Computed values

When TiWGe (P-62m) (+1% biaxial strain in the (11-20) plane, other dimensions held) is calculated with revPBE, the N(E) within ~0.2 eV of E<sub>F</sub> is 0.862 states/eV per atom.
When InGa<sub>7</sub>Se<sub>7</sub>S (P3m1) is calculated with PBE+D3(BJ), the CBM effective mass is 0.11 mₑ.
We ran MACE-MPA-0 (machine-learned potential) on L10 FeNi (P4/mmm) (remark: without LO-TO splitting) and found that its ω<sub>max</sub>(Γ) is 251 cm⁻¹.
When wurtzite AlAs (P6<sub>3</sub>mc) is calculated with r2SCAN, the stiffness matrix element C13 is 35.08 GPa, the stiffness matrix element C33 is 161.9 GPa, the stiffness matrix element C44 is 36.06 GPa, the VRH Poisson's ratio is 0.258, the Vickers hardness H<sub>V</sub> from an empirical formula is 6.645 GPa and the longitudinal wave speed c<sub>L</sub> in a polycrystal is 6.042 km/s. In experiments on AlAs (F-43m), the longitudinal speed of sound is 5.7 km/s (approximate, derived from GaAs/AlAs superlattice line frequencies with elastic model, along growth axis, Raman folded acoustic phonons). In experiments on AlAs (zincblende, F-43m), the Poisson's ratio is 0.3 and the Vickers hardness is 5 GPa.
We ran PBE+D3(BJ) on alpha-HfNBr and found that its static dielectric constant κ is 15.
When Hf<sub>3</sub>ZrSe<sub>5</sub>Te<sub>3</sub> (Pm) (-1.5% (001) biaxial strain) is calculated with r2SCAN+rVV10, the volume is 27 Å³/atom.
When WMoO<sub>6</sub> (P2<sub>1</sub>) (ε<sub>biax</sub> = +2.4% in the (001) plane, all other strains zero) is calculated with PBEsol, the calculated electronic band gap is 1.1 eV.
We ran LDA (VWN) on TiNiSi<sub>2</sub> (P4/mmm) (-2% (001) biaxial strain) and found that its N(E) within ~0.2 eV of E<sub>F</sub> is 0.498 states/eV per atom and its average band velocity magnitude at E<sub>F</sub> is 4.152 10⁵ m/s.
We ran PBEsol on ZnSnSi<sub>2</sub>O<sub>7</sub> (C2) and found that its volume is 11 Å³/atom.
When TaPtS2Se2 (P-3m1) (-1% biaxial strain in the (0001) plane) is calculated with PBE+D3(BJ), the unit-cell edge length a is 3.476 Å, the unit-cell parameter c is 11.16 Å, the ρ is 8.508 g cm⁻³, the average distance from each atom to its closest neighbor is 2.486 Å, the min. Pt–1NN distance is 2.374 Å and the longest center-to-vertex distance in the Pt coordination polyhedron is 2.374 Å.
When Mg3As2 (Pn-3m) (+2.4% biaxial strain in the (001) plane) is calculated with PET-OMat-S+D3(BJ) (machine-learned potential) (remark: without LO-TO splitting), the ω<sub>max</sub>(Γ) is 360 cm⁻¹.
We ran PBEsol on Si<sub>5</sub>C<sub>3</sub> (Pm) (under 6 GPa pressure) and found that its volume is 11 Å³/atom.
We ran revTPSS on V2AlC MAX phase (P63/mmc) (+2% uniaxial strain along [0001]) and found that its N(E) within ~0.2 eV of E<sub>F</sub> is 0.559 states/eV per atom.
We ran PBEsol on In<sub>8</sub>NAs<sub>4</sub>Sb<sub>3</sub> (P3m1) and found that its volume is 29 Å³/atom.
We ran PBEsol on purple plague (AuAl2) (Fm-3m) (at 6 GPa) and found that its volume is 17 Å³/atom. Experiment gives AuAl2 (Fm-3m) at ambient pressure a volume of 18.00 Å³/atom (diffraction).
When MgZnSe<sub>2</sub> (R3m) is calculated with PBEsol, the lowest Γ-point phonon frequency excluding acoustic modes (imaginary reported as negative) is 50.71 cm⁻¹ and the relative permittivity ε<sub>r</sub> (electronic contribution, averaged over directions) is 6.013.